We ran GGA-PBEsol on MgZnGa [I$\bar{4}$m2] and found that its theoretical energy band gap is 0.00 eV. We ran HSE06 hybrid DFT on Sc$_{8}$AlBN$_{10}$ [R$\bar{3}$m] and found that its theoretical min. direct gap is 2.175 eV. We ran DFT-LDA on CaPbNb$_{2}$O$_{6}$ [P4/mmm] and found that its D(E) averaged from about 0.2 eV below to about 0.2 eV above E$_{F}$ is 0.334 states/eV per atom. When FeGa$_{3}$ [P4$_{2}$/mnm] (-1.2% biaxial strain in the (001) plane) is calculated with LAK, the orientationally averaged effective hole mass (harmonic average) is 2.079 m₀. We ran GGA-PBE on Al12Sb3PAs8 [Cm] (+0.5% biaxial strain in the (001) plane) and found that its volume per atom is 25.0 Å^3/atom. We ran HSE06 hybrid DFT on PbGeMo$_{2}$Te$_{6}$ [R3] and found that its magnetic moment is 0.42 μB per atom. We ran GGA-PBEsol on Nb$_{2}$CN [P$\bar{3}$m1] (-1% biaxial strain in the (0001) plane) and found that its theoretical energy band gap is 0.00 eV. We ran r2SCAN meta-GGA on CoB [Pnma] (at 10 GPa) and found that its maximum distance from B to its first-shell neighbors is 2.106 Å and its volumetric change is -2.828 %. We ran DFT-LDA on Sn$_{5}$S$_{4}$Se [Immm] (-1% biaxial strain in the (001) plane) and found that its theoretical energy band gap is 0.00 eV. Experiment gives SnS0.8Se0.2 (alloy, orthorhombic, Pnma) a smallest direct gap of 1.2 eV (film, UV-Vis transmission). When Ni$_{3}$AgMg$_{4}$ [Cmmm] is calculated with PET-OMat-S (machine-learned potential), the lowest zone-center optical phonon frequency (negative if imaginary) is 75.68 cm⁻¹. When Mg₂AsBr [R3m, No. 160] (P = 4 GPa) is calculated with GW (G0W0@PBEsol), the theoretical energy band gap is 0.88 eV. We ran SevenNet-0 (machine-learned potential) on Zn$_{2}$SSe [P3m1] (+1% biaxial strain in the (0001) plane) and found that its E$_{strain}$ is 1.629 meV/atom and its mean in-plane stress (negative in compression) is 1.178 GPa.